Calculated properties

NbMoC2 (P-62m); r²SCAN; average volume per atom: 10.9 A^3/atom
MgCdZn2S4 (I-42m, no. 121), +2.25% biaxial strain in the (001) plane; PET-OMAD-S (machine-learned potential); average volume per atom: 21.6 A^3/atom
C49 hafnium digermanide, -3% uniaxial strain along [100]; r²SCAN; average volume per atom: 17.5 A^3/atom [observed: unstrained HfGe2 (Cmcm): volume 18.03 Å³/atom (diffraction)]
InGeP (P63mc, no. 186); optPBE-vdW; average volume per atom: 23.8 A^3/atom
Pd6Cu2B (Fm-3m, no. 225); mBEEF; average volume per atom: 13.6 A^3/atom
C18H10Cl2N2O4 (P21/c, no. 14), at 4.5 GPa; r2SCAN+rVV10; average volume per atom: 8.5 A^3/atom [observed: C18H10Cl2N2O4 (P21/c) at ambient pressure: volume 10.73 Å³/atom (300 K, diffraction)]
C2H7ClN4O4Se (P-1); optPBE-vdW; average volume per atom: 11.2 A^3/atom
AlSI (P21/m, no. 11); PBEsol+D3 (remark: doubtful: it relaxed to a cell whose proportions differ from the given one's by over 8%); average volume per atom: 27.6 A^3/atom